According to r²SCAN, LaPb<sub>2</sub>Ru<sub>3</sub> (space group No. 191) has a net magnetic moment of 0.24 μB/atom.
At the RPBE level, NbO<sub>6</sub>Sr<sub>2</sub>Ti (space group No. 123) (-3% biaxial strain in the (001) plane) shows a volume of 12.6 Å³/atom.
At the HSE06@PBE level, BiGaO<sub>3</sub> (space group No. 194) shows a computed smallest direct gap of 2.975 eV.
As measured, As2BaNi2 (C2/m) has a band gap of 0 eV (a metal, no gap). At the LDA level, As<sub>2</sub>BaNi<sub>2</sub> (space group No. 12) shows a computed band gap of 0.00 eV.
At the r²SCAN level, Ge<sub>2</sub>Si<sub>3</sub>Sn (space group No. 156) (+0.5% biaxial strain in the (0001) plane) shows a volume of 23.4 Å³/atom.
At the PET-MAD-S 1.6 (machine-learned potential) level, CsF<sub>6</sub>NaRbSc (space group No. 131) shows a shear modulus (Hill average) of 23.32 GPa, a Young's modulus (Hill average) of 59.05 GPa, a highest zone-centre vibration of the computed cell of 498.1 cm⁻¹, an energy relative to the F-43m order of -1.829 meV/atom, a Poisson's ratio (Hill average) of 0.266 and a longitudinal speed of sound in a polycrystal of 4.249 km/s.
At the GGA-PBEsol level, Cl<sub>3</sub>CuLi<sub>2</sub> (space group No. 164) (at 6 GPa) shows a change in volume of -9.652 %.
At the GGA-PBE level, ordered In<sub>1.5</sub>Ga<sub>0.5</sub>O<sub>3</sub> (space group No. 146) (-2.4% biaxial strain in the (0001) plane, other dimensions held) (remark: doubtful) shows a hole mass (harmonic mean over directions) of 1.553 m_e.
In the lab, TaC (Fm-3m) shows a bulk modulus of 283 GPa (rock salt, single crystal, from measured single-crystal elastic constants). According to SCAN, rock-salt TaC (space group Fm-3m) has a bulk modulus of 349 GPa.
In the lab, unstrained O2Si (phase not stated) shows a band gap of 8.8 eV. At the HSE06@PBE level, high quartz (O<sub>2</sub>Si) (-3.6% uniaxial strain along [1-100], other dimensions held) shows a computed band gap of 7.52 eV.
According to GGA-PBEsol, LaRuSi (space group P4/nmm) (-4.5% biaxial strain in the (001) plane) (remark: without LO-TO splitting) has a highest zone-center phonon frequency of 387 cm-1.
At the GGA-PBEsol level, Cd<sub>4</sub>HgSSe<sub>4</sub> (space group No. 160) (at 6 GPa) (remark: doubtful: the gap is so narrow that the bands may be crossed or inverted) shows a computed smallest direct gap of 0.123 eV.
According to vdW-DF-C09, C<sub>3</sub>Hf<sub>4</sub>N<sub>5</sub>Zr<sub>4</sub> (space group No. 8) has a formation energy of -1.85 eV/atom.
In the lab, YB6 (Pm-3m) shows a bulk modulus of 165.9 GPa (cubic CaB6-type, 300 K, synchrotron X-ray diffraction in diamond anvil cell). At the AM05 level, YB6 (space group Pm-3m) shows a bulk modulus of 177 GPa.
In experiments on Ba2ZrTiO6 (alloy, Pm-3m), the band gap is 3.3 eV (diffuse reflectance). According to r2SCANh, Ba2ZrTiO6 (space group P4/mmm) has a computed band gap of 2.98 eV.
According to revTPSS, CeRhHg2In3 (space group P-4m2) has a density of states within about 0.2 eV of the Fermi level of 0.943 states/eV per atom, a spin polarisation near the Fermi level of 54.25 % and a largest spin moment on one atom of 0.737 μB.
According to r²SCAN, CoMnSn<sub>2</sub> (space group No. 10) has a net magnetic moment of 0.98 μB/atom.
According to PBEsol+D3(BJ), Ca<sub>2</sub>O<sub>8</sub>P<sub>2</sub>Sr (space group No. 166) (+3.6% uniaxial strain along [0001]) has a mean electron effective mass of 1.19 m_e.
Experimentally, CuInO2 (R-3m) has a volume of 13.60 Å³/atom (diffraction). At the RPBE level, delafossite CuInO<sub>2</sub> (space group No. 166) shows a volume of 14.9 Å³/atom.
According to PBE+D3(BJ), S<sub>2</sub>Se<sub>2</sub>TiV (space group No. 156) has a net magnetic moment of 0.14 μB/atom.
At the PBE+D3(BJ) level, HfZrSe4 (space group P-3m1) (+2.25% biaxial strain in the (0001) plane) shows an energy relative to the unstrained cell of 9.937 meV/atom and a mean in-plane stress, positive in tension of 2.842 GPa.
At the GGA-PBE level, BiLaO<sub>6</sub>Sc<sub>2</sub> (space group No. 155) shows a formation energy of -2.88 eV/atom.
At the HSE level, V3CrO8 (space group Cmmm) (+0.5% biaxial strain in the (001) plane) shows a largest spin moment on one atom of 2.310 μB.
When PdO (P42/mmc) is measured, the formation enthalpy is -121 kJ/mol (298 K, approximate, typical of more recent work). At the GGA-PBE level, tetragonal PdO (space group P42/mmc) shows a formation energy of -0.50 eV/atom.
According to GFN1-xTB (tight binding), Ge<sub>4</sub>PbSiSn<sub>2</sub> (space group No. 6) has a volume of 27.7 Å³/atom.
According to rev-vdW-DF2, MoS<sub>4</sub>Sn (space group No. 156) has a volume of 20.4 Å³/atom.
At the r²SCAN level, S<sub>2</sub>V (space group No. 205) shows a density of states within about 0.4 eV of the Fermi level of 0.847 states/eV per atom, a spin polarisation near the Fermi level of 39.50 % and a largest spin moment on one atom of 1.778 μB.
According to LDA, ScGaO3 (space group R32) has a mean electron effective mass of 0.42 m_e.
Experimentally, Ni0.75Pd0.25 (alloy, Fm-3m) has a saturation moment per atom of 0.59 μB. At the SCAN level, Ni<sub>3</sub>Pd (space group No. 225) shows a net magnetic moment of 0.60 μB/atom.
When Co2O4Si (Pnma) at ambient pressure is measured, the ordered moment is 3.9 μB (for Co, 4.2 K, Co1 (4a) site, neutron diffraction). At the GGA-PBE level, spinel Co<sub>2</sub>O<sub>4</sub>Si (at 4 GPa) shows a density of states within about 0.4 eV of the Fermi level of 0.584 states/eV per atom, a spin polarisation near the Fermi level of -97.41 % and a largest spin moment on one atom of 2.590 μB.
At the r²SCAN level, BiFeTe<sub>2</sub>Zr<sub>2</sub> (space group No. 115) shows a density of states within about 0.2 eV of the Fermi level of 0.519 states/eV per atom, a spin polarisation near the Fermi level of -10.10 % and a largest spin moment on one atom of 2.800 μB.
At the rev-vdW-DF2 level, MoPdTe<sub>4</sub> (space group No. 164) (on the lattice of PtMoTe4) shows a density of states within about 0.2 eV of the Fermi level of 0.659 states/eV per atom.